DFT results

Crystal & Symmetry & System & Functional & Remark & Result & lab value \\
\hline
Gd$_{2}$CN$_{2}$O$_{2}$ & P$\bar{3}$m1, No. 164 & biaxially strained by +0.8% in the (0001) plane & PBEsol & - & largest local magnetic moment (spin contribution) 6.780 μ_B; strain energy 0.998 meV atom⁻¹; average of the two in-plane principal stresses (tension taken as positive) 1.587 GPa & - \\
TiMnCrO$_{6}$ & P312, No. 149 & [0001], [1$\bar{1}$00] shear strain component = +3.6% & r2SCAN & not the ground state & largest local magnetic moment (spin contribution) 2.784 μ_B & - \\
LuVPO & Pmma, No. 51 & ε$_{biax}$ = +2% in the (100) plane, all other strains zero & HSEsol & - & largest local magnetic moment (spin contribution) 2.137 μ_B; strain energy 11.66 meV atom⁻¹; average of the two in-plane principal stresses (tension taken as positive) 5.312 GPa & - \\
NdSH & P4/nmm & - & revM06 & - & largest local magnetic moment (spin contribution) 3.186 μ_B & - \\
TlMnF3 & Pm-3m & -1% uniaxial strain along [001] & B3PW91 & - & largest local magnetic moment (spin contribution) 4.603 μ_B & unstrained TlMnF3 (Pm-3m): ordered moment = 4.9 μB (for Mn, neutron powder diffraction) \\
AgNiI$_{4}$ & C2, No. 5 & [010], [100] shear strain component = +1.5% & LDA & - & largest local magnetic moment (spin contribution) 1.072 μ_B & - \\
NaBaVF6 & P312 & - & HSE06 & - & largest local magnetic moment (spin contribution) 1.869 μ_B & - \\
CmO$_{2}$ & Fm$\bar{3}$m, No. 225 & ε$_{biax}$ = -1.5% in the (111) plane, all other strains zero & r2SCAN & - & largest local magnetic moment (spin contribution) 5.924 μ_B; strain energy 8.015 meV atom⁻¹; average of the two in-plane principal stresses (tension taken as positive) -6.228 GPa & - \\
MgMnF$_{6}$ & Fm$\bar{3}$m, No. 225 & ↑↑↓↓ spin order & optPBE-vdW & - & largest local magnetic moment (spin contribution) 2.634 μ_B; energy difference ΔE with respect to the FM-initialised solution -3.182 meV per Mn atom & - \\
MoGaOF$_{2}$ & P4/mmm, No. 123 & - & vdW-DF-cx & doubtful & largest local magnetic moment (spin contribution) 0.001 μ_B & - \\
VMoS2Se2 & R3m & -1.6% biaxial strain in the (0001) plane & HSE06+D3(BJ) & - & largest local magnetic moment (spin contribution) 1.156 μ_B & - \\
ZnCoCr$_{3}$AlSe$_{8}$ & R3m, No. 160 & - & HSE06 & not the ground state & largest local magnetic moment (spin contribution) 3.163 μ_B & - \\
Sc$_{3}$Zr$_{3}$MnSb$_{2}$ & P$\bar{6}$2m, No. 189 & at p = 1 GPa & vdW-DF2 & doubtful: the result may owe much to the strain of another method's geometry & largest local magnetic moment (spin contribution) 0.001 μ_B & - \\
BaNiTe$_{2}$O$_{8}$ & R$\bar{3}$, No. 148 & ++− spin pattern & PBEsol0 & - & largest local magnetic moment (spin contribution) 1.682 μ_B; energy relative to the FM-initialized state 0.591 meV per Ni atom & - \\
KGdTe$_{4}$ & P4/nbm, No. 125 & - & HSE06 & - & largest local magnetic moment (spin contribution) 7.099 μ_B & - \\
MnAl2TiO6 & R3 & +0.5% biaxial strain in the (0001) plane & r2SCAN+rVV10 & not the ground state & largest local magnetic moment (spin contribution) 4.216 μ_B; strain energy 0.735 meV atom⁻¹; average of the two in-plane principal stresses (tension taken as positive) 2.485 GPa & - \\
MnCo$_{3}$Ge$_{2}$O$_{8}$ & Imma, No. 74 & - & PBE+U & - & largest local magnetic moment (spin contribution) 4.600 μ_B & - \\
BaPbMnO$_{4}$ & Fmm2, No. 42 & at the lattice parameters of BaCaMnO$_{4}$ & HLE16 & - & largest local magnetic moment (spin contribution) 3.311 μ_B & - \\
SrCaFeN$_{2}$ & C2/m, No. 12 & ε_[100] = -2.25%, uniaxial & AK13 & - & largest local magnetic moment (spin contribution) 3.048 μ_B & - \\
C4H24Cl2N8NiO8Se4 & P-1 & on the lattice of C4H24Cl2N8NiO8S4 & PBEsol & - & largest local magnetic moment (spin contribution) 1.498 μ_B & - \\
GdSbO$_{4}$ & I4$_{1}$/a, No. 88 & - & HSE12 & - & largest local magnetic moment (spin contribution) 6.952 μ_B & - \\
MnSn2O2Cl2 & C2/m & spins parallel & B3LYP & - & largest local magnetic moment (spin contribution) 4.511 μ_B & - \\
Mg$_{2}$CrTaN$_{4}$ & P2/m, No. 10 & ε_[100] = -0.75%, uniaxial & r2SCAN & - & largest local magnetic moment (spin contribution) 2.716 μ_B; strain energy 0.824 meV atom⁻¹; uniaxial stress (tension positive) -3.287 GPa & - \\
KTlMnSnI$_{6}$ & R3, No. 146 & at the lattice parameters of TlAgMnSnI$_{6}$ & LAK & - & largest local magnetic moment (spin contribution) 4.446 μ_B & - \\
Rb2MnCl6 & Fm-3m & spins parallel & PBEsol+U & - & largest local magnetic moment (spin contribution) 3.524 μ_B & - \\
C$_{16}$H$_{28}$CuN$_{2}$O$_{2}$ & C2/c, No. 15 & biaxially strained by -1.5% in the (100) plane & r2SCAN+D4 & - & largest local magnetic moment (spin contribution) 0.614 μ_B & - \\
KLaRu$_{2}$O$_{6}$ & P4/mmm, No. 123 & - & PBEsol & doubtful & largest local magnetic moment (spin contribution) 0.188 μ_B & - \\
MnHg$_{3}$Se$_{4}$ & P$\bar{4}$3m, No. 215 & biaxially strained by +1% in the (111) plane & HSEsol & - & largest local magnetic moment (spin contribution) 4.438 μ_B & - \\
spinel nickel orthogermanate & - & ε_[110] = +3%, uniaxial & LDA+U & - & largest local magnetic moment (spin contribution) 1.763 μ_B & unstrained Ni2GeO4 (spinel, Fd-3m): ordered moment = 2.2 μB (for Ni, neutron diffraction) \\
CoAl$_{2}$SO$_{8}$ & Cmmm, No. 65 & biaxially strained by -0.8% in the (001) plane & r2SCAN & - & largest local magnetic moment (spin contribution) 0.759 μ_B; strain energy 1.833 meV atom⁻¹; average of the two in-plane principal stresses (tension taken as positive) -3.869 GPa & - \\
Ba$_{2}$SrIrO$_{6}$ & Fm$\bar{3}$m, No. 225 & - & MS2 & - & largest local magnetic moment (spin contribution) 1.605 μ_B & - \\
Mg$_{3}$MnO$_{4}$ & Cmmm, No. 65 & - & N12-SX & - & largest local magnetic moment (spin contribution) 4.443 μ_B & - \\